First-principles data

- KCuHg₂I₆ in C2, monoclinic: r²SCAN+rVV10 volume 41.5 Å³/atom
- CaTiO3 in P21/c: r2SCAN meta-GGA volume 12.8 Å³/atom; vs measured: CaTiO3 (Pnma): volume 11.18 Å³/atom (diffraction)
- SrAuP in P6₃/mmc, hexagonal: DFT (PBE) net magnetic moment 0.00 μB/atom
- Ba₄Pa₂O₉ in P6₃/mmc, hexagonal: r2SCAN meta-GGA density 6.29 g/cm³, energy above competing phases 173 meV/atom, cohesive energy 6.41 eV/atom
- KU₂O₆ in P4₂/mmc, tetragonal: r²SCAN+U volume 16.9 Å³/atom
- Rb₂NiP₂ in Cmcm, orthorhombic: HSE06 hybrid DFT calculated least direct gap 2.02 eV
- HgSe in P4/nmm: DFT (PBE) formation energy -0.01 eV/atom; vs measured: HgSe (F-43m): formation enthalpy -0.224 eV/atom
- NiRhF₆ in R3̄, rhombohedral: r²SCAN+U calculated least direct gap 0.47 eV
- CaTcSiO₅ in C2/c, monoclinic: r2SCAN meta-GGA volume 11.8 Å³/atom
- Ga2TeS2 in I41md: HSE06 hybrid DFT calculated band gap 3.05 eV
- Zr₂VGe₃Sb₃ in P4/nmm, tetragonal: r2SCAN meta-GGA formation energy -0.47 eV/atom
- Li4SeO5 in C2/c: HSE06 hybrid DFT net magnetic moment 0.00 μB/atom